Computed values

When rhombohedral Al4PAs3 (space group R3m, rhombohedral) is calculated with LDA, the C13 is 39.35 GPa, the C33 is 154.6 GPa, the C44 is 39.10 GPa, the Poisson's ratio νH in the Hill approximation is 0.260, the Vickers hardness HV from an empirical formula is 6.700 GPa and the longitudinal sound speed in the polycrystalline material is 6.277 km/s.

When an isolated sheet of In4TeSeS2 is calculated with GLLB-SC, the directionally averaged hole effective mass (harmonic mean) is 0.296 m0.

When tetragonal MgTm2Ni2 (space group P4/mbm, tetragonal) is calculated with PBE, the a is 7.263 angstrom and the unit cell dimension c is 3.683 angstrom.

We ran SevenNet-l3i5 (machine-learned potential) on Hf3Ta3Al6C10 (space group P-3m1) and found that its wavenumber of the lowest-lying optical phonon at the Brillouin zone centre (negative if imaginary) is 32.29 1/cm.

When zinc-blende silver bromide ((001) biaxial strain, ε = +1%) is calculated with PBEsol+D3(BJ), the computed Eg^dir is 0.799 eV. In experiments on unstrained AgBr (phase not stated), the smallest direct gap is 4.44 eV (4.2 K, exciton peak plus binding energy, optical absorption).

We ran PET-OMat-S (machine-learned potential) on monoclinic Zr3CoNi4Si4 (space group Pm, monoclinic) and found that its wavenumber of the lowest-lying optical phonon at the Brillouin zone centre (negative if imaginary) is 81.70 1/cm.

When gallium antimonide (same cell size and shape as AlSb) is calculated with PBEsol0, the computed Eg^dir is 0.774 eV. As measured, unstrained GaSb (sphalerite, F-43m) has a band gap of 0.68 eV (298 K).

We ran PBE on tetragonal GeSi3O8 (space group P-4, tetragonal) ((001) biaxial strain, ε = +0.8%) and found that its electron band mass is 1.04 m0.

When rhombohedral Li2TaNbO6 (space group R-3, rhombohedral) is calculated with SevenNet-l3i5 (machine-learned potential), the bulk modulus is 138 GPa.

When Pb3ZnS4 (space group R-3m) is calculated with MACE-MPA-0 (machine-learned potential), the average volume per atom is 24.2 Å3/atom.

When hexagonal EuIn2As2 (space group P63/mmc, hexagonal) is calculated with PBEsol, the average volume per atom is 26.9 Å3/atom. In experiments on EuIn2As2 (P63/mmc), the volume is 27.42 Å³/atom (90 K, diffraction).

When monoclinic CoPtNi2Si4 (space group Pm, monoclinic) is calculated with PBE, the average volume per atom is 12.9 Å3/atom.

We ran r2SCAN on orthorhombic HfZrNb2O8 (space group Amm2, orthorhombic) ((001) biaxial strain, ε = -1%) and found that its a is 3.530 angstrom, its unit-cell edge length b is 7.056 angstrom, its unit cell dimension c is 10.28 angstrom, its mass density is 7.565 g/cm³, its mean NN distance is 2.036 angstrom and its shortest Hf–neighbor distance in the first coordination shell is 2.036 angstrom.

We ran PBEsol on cubic LiIn3 (space group Pm-3m, cubic) (remark: doubtful) and found that its average Fermi velocity is 10.72 10⁵ m/s.

When L10 iron platinum is calculated with MACE-MPA-0 (machine-learned potential), the wavenumber of the lowest-lying optical phonon at the Brillouin zone centre (negative if imaginary) is 146.1 1/cm.

When spinel copper cobalt sulfide is calculated with r2SCAN, the average volume per atom is 15.0 Å3/atom. In experiments on it, the volume is 15.14 Å³/atom (diffraction).